crystal & space group & system & theory & remark & result & measured \\
\hline
CaHfO$_{2}$S & P4/mmm, no. 123 & pressure: 6 GPa & DFT (PBE) & - & lattice parameter along the a axis 4.031 Å; c-axis length 5.029 Å; theoretical density 5.743 g/cm3; average nearest-neighbor distance 2.282 Å; minimum first-shell distance around O 2.015 Å; maximum first-shell O–neighbour separation r$_{max}$ 2.015 Å & - \\
Sn$_{2}$GeSi & P3m1, no. 156 & - & DFT-LDA & without LO-TO splitting & ω$_{max}$(Γ) 348 cm-1 & - \\
Sr$_{2}$ScNbO$_{6}$ & P4/mmm, no. 123 & - & optB86b-vdW & - & calculated energy gap 0.78 eV & - \\
LiAu$_{3}$ & Pm$\bar{3}$m, no. 221 & - & r2SCAN meta-GGA & - & average DOS within approximately ±0.2 eV of the Fermi level 0.301 states/eV per atom; ⟨v$_{F}$⟩ 7.841 10⁵ m/s & - \\
WMoSe$_{4}$ & - & two-dimensional (2D) nanosheet, isotropic in-plane strain of -1% & PET-MAD-S 1.6 (machine-learned potential) & - & lowest ω$_{opt}$(Γ) (< 0 if imaginary) 104.0 cm-1 & - \\
B2 AuZn & - & - & DFT (PBEsol) & - & C$_{44}$ 57.64 GPa; VRH Poisson's ratio 0.426 & C44 = 66.6 GPa (single crystal, 0 K, resonant ultrasound spectroscopy) \\
Sn$_{3}$S$_{4}$Se$_{2}$ & C2/m, no. 12 & C2/m site ordering, fraction of unlike pairs = 39% & PBE+D3(BJ) & - & volume per atom 23.6 Å³/atom & - \\
InAlAsSb & Pmm2 & +3.6% uniaxial strain along [001] & HSE06 hybrid DFT & - & calculated energy gap 0.57 eV & - \\